Simulation summary

HSE run on ordered LiGaS1.5Se0.5 (No. 5) finished: V/N = 20.8 Å³/atom
HSE run on SrCuPtGa2 (I-4m2) finished: V/N = 20.1 Å³/atom
r²SCAN run on molybdenum monoarsenide (No. 187) finished: V/N = 16.1 Å³/atom
HSE run on TiOs2Si (Fm-3m) finished: V/N = 13.4 Å³/atom
PET-OMat-S (machine-learned potential) run on V2C (P-31m) finished: V/N = 11.0 Å³/atom [experimental value: V2C (Pbcn): volume = 10.99 Å³/atom (diffraction)]
GGA-PBEsol run on full-Heusler TaFe2Al (No. 225), biaxial ε_∥ = +2.4%, (110) plane finished: V/N = 12.9 Å³/atom
GGA-PBEsol run on ordered Sn0.25Ge0.75 (No. 156) finished: V/N = 25.6 Å³/atom
BEEF-vdW run on LaYPt2 (No. 38) finished: V/N = 24.3 Å³/atom
HISS run on CaMn2Bi2 (No. 164) (remark: not the ground state) finished: V/N = 29.7 Å³/atom
r²SCAN run on CdZn5S6 (No. 115) finished: V/N = 20.4 Å³/atom
rSCAN run on Ca2ScO3 (No. 71) finished: V/N = 12.7 Å³/atom
PET-OMAD-S (machine-learned potential) run on BaSr2Mg (P4mm) finished: V/N = 45.6 Å³/atom
mBEEF run on Rb2LiYF6 (No. 225) finished: V/N = 15.9 Å³/atom
rev-vdW-DF2 run on MgB2GeN4 (No. 121), [100] axis strained uniaxially by -2.4% finished: V/N = 8.5 Å³/atom
LDA run on PdWP2 (P63/mmc) finished: V/N = 14.6 Å³/atom
PET-OMAD-S (machine-learned potential) run on Cs2SrCdCl6 (No. 225), biaxial ε_∥ = -1.6%, (110) plane finished: V/N = 31.0 Å³/atom